DFT results

Task: estimate the GGA-PBEsol result for FeCoPdNi (Pmmm).
Answer: magnetization M 1.41 Bohr magnetons per atom
When Fe0.25Co0.25Ni0.25Pd0.25 (alloy, Fm-3m) is measured, the saturation moment per atom is 1.458 μB (50 K, isothermal magnetization curve).

Q: What does GGA-PBE give for Pt3CoHf2Si4 (P-4m2) ((001)-plane biaxial strain: +4.5%, cell clamped out of plane)?
A: The magnetization M is 0.10 Bohr magnetons per atom.

Q: What does GGA-PBEsol give for FePtNi2 (Pmma) (-1.2% uniaxial strain along [100])?
A: The magnetization M is 1.16 Bohr magnetons per atom.

Task: estimate the GGA-PBE result for IrSr3LiO6 (R-3c).
Answer: magnetization M 0.18 Bohr magnetons per atom

Q: What does GGA-PBEsol give for Ni3Co4Fe (P-4m2)?
A: The magnetization M is 1.37 Bohr magnetons per atom.

Q: What does GGA-PBE give for Co2PtMn (P4mm)?
A: The magnetization M is 1.71 Bohr magnetons per atom.

Task: estimate the WC result for NdOCl (Cmme).
Answer: magnetization M 0.00 Bohr magnetons per atom

Task: estimate the r²SCAN+rVV10 result for VReS2Se2 (P-6m2).
Answer: magnetization M 0.23 Bohr magnetons per atom

Q: What does GGA-PBE give for FeMn3P4 (Pm) (+0.75% (010) biaxial strain)?
A: The magnetization M is 0.56 Bohr magnetons per atom.

Q: What does BLYP give for ZrFe2CaO6 (R32)?
A: The magnetization M is 0.58 Bohr magnetons per atom.

Q: What does HSEsol give for ScBi2FeO6 (R3) (+1.5% uniaxial strain along [0001], other dimensions held) (remark: not the ground state)?
A: The magnetization M is 0.50 Bohr magnetons per atom.

Q: What does GGA-PBE give for LuCoFeO4 (R3m)?
A: The magnetization M is 1.14 Bohr magnetons per atom.